Calculated properties

compound; symmetry; case; theory; average volume per atom [Å³/atom]; observed
As1 Ga5 N3 P1; No. 44; -; r2SCAN meta-GGA; 15; -
Ag2 Ba1 S3 Se1 Si1; No. 35; -; r2SCAN meta-GGA; 24; -
Hg1 Te1; No. 154; -3.6% uniaxial deformation along [0001]; GGA-PBEsol; 30; unstrained Hg1 Te1 (F-43m): volume 33.50 Å³/atom (diffraction)
Co1 Fe1 I1 P1; No. 25; -; r²SCAN+rVV10; 19; -
ordered CdSe₀.₈Te₀.₂; No. 160; -; vdW-DF3-opt1; 30; -
N1 Ni1 Pt1 Ru2; No. 123; under an applied pressure of 10 GPa; r2SCAN meta-GGA; 12; -
Ag1 Al2 Cu1 S3 Te1; No. 6; -; r2SCAN meta-GGA; 22; -
K1 Np2 Te6; No. 71; +3% biaxial strain parallel to (001); GGA-PBEsol; 33; -
TiRu2Si; Fm-3m; +0.5% uniaxial strain along [110]; LAK; 14; -
Li2SrGeSe4; I-42m; -; PET-OMat-S (machine-learned potential); 25; -
C6 Si3 Ta2 Ti1; No. 156; +1% biaxial strain parallel to (112̄0); HSEsol; 12; -
C₅H₅BO₄; No. 14; +2.4% biaxial strain parallel to (001); r²SCAN+D3(BJ); 10; unstrained C5H5BO4 (P21/c): volume 9.85 Å³/atom (100 K, diffraction)